Simulation summary

[DFT-r2SCAN] La16Al13 [P-62m]: volume per atom = 28.3 Å^3/atom [observed: volume = 28.16 Å³/atom (diffraction)]
[DFT-r2SCAN] NdAgAs2 [P4/nmm]: reflectance trough wavelength = 410 nm, R at the reflectance dip = 37 %
[DFT-r2SCAN] Ba2GaNbO6 [R-3m]: in-plane (ab) hole effective mass = 2.9 mₑ, hole mass parallel to the c-axis = 5.1 mₑ
[DFT-r2SCAN] La3Fe2Al3 [C2/m]: mean Bader charge on lanthanum atoms = 1.14 e, mean Bader charge on iron atoms = -1.28 e, mean Bader charge on aluminum atoms = -0.28 e
[DFT-r2SCAN] Co3GeSb5 [P2/m]: DOS at the Fermi level (SOC included) = 0.12 per eV per atom
[DFT-r2SCAN] FeGa2Se3S [P1]: 44 component of the elastic stiffness tensor in Voigt notation = 35.6 GPa, 55 component of the elastic stiffness tensor in Voigt notation = 35.0 GPa, 66 component of the elastic stiffness tensor in Voigt notation = 34.6 GPa, 14 component of the elastic stiffness tensor in Voigt notation = 0.8 GPa, 15 component of the elastic stiffness tensor in Voigt notation = 3.1 GPa, 16 component of the elastic stiffness tensor in Voigt notation = -2.0 GPa
[DFT-r2SCAN] Rh6Al5Si [Immm]: incompressibility = 219 GPa
[DFT-r2SCAN] Zr2TiNiPd3As4 [Pm]: unscreened plasma frequency = 0.96 eV, rms electron group velocity at EF = 2.45 ×10⁵ m/s, interconnect figure of merit ρλ = 139 ×10⁻¹⁶ Ω m², minimum plasma energy ħω_p = 0.77 eV, maximum plasma frequency = 1.06 eV, ρλ along the most favorable axis = 107 ×10⁻¹⁶ Ω m²
[DFT-r2SCAN] Ta6IrSb [Pm-3]: enthalpy of formation = -0.27 eV/atom
[DFT-r2SCAN] KBiZn4O7 [P6_3mc]: 3p orbital population per K atom (occupied states) = 6.0, normalized first moment of the occupied K 3p projected density of states about the VBM = -12.00 eV, 6s orbital population per Bi atom (occupied states) = 1.0, normalized first moment of the occupied Bi 6s projected density of states about the VBM = -9.14 eV, 6p orbital population per Bi atom (occupied states) = 1.1, normalized first moment of the occupied Bi 6p projected density of states about the VBM = -4.32 eV
[DFT-r2SCAN] Ca6Zn5Si [Cmmm]: interband ε2 at 3 eV = 6.2, interband ε2 at 5 eV = 4.2
[DFT-r2SCAN] La17Al4Si9N33 [F-43m]: nearest-neighbour bond length d(Si–N) = 1.72 Å, nearest-neighbour bond length d(Al–N) = 1.88 Å, nearest-neighbour bond length d(La–N) = 2.46 Å
[r2SCAN+U shifted to the HSE06 gap] KMgUBr6 [P-31c]: ordinary index no at 589 nm (E ⊥ c) = 1.83, refractive index at 589 nm for light polarized along c = 1.78
[r2SCAN+rVV10] Tl3Pu3TiS8 [R-3m]: in-plane (ab) hole effective mass = 1.5 mₑ
[DFT-r2SCAN] LaMg2Zn2Sn2 [R-3m]: volume-normalized absorption cross section of a small nanosphere in water (400–700 nm) = 9.7 μm²/μm³, volume-normalized absorption cross section of a small nanosphere in water (700–1350 nm) = 4.3 μm²/μm³
[r2SCAN+rVV10] CsGdZnTeSe2 [Cmcm]: abs(m_spin) on Gd (SOC) = 6.96 μ_B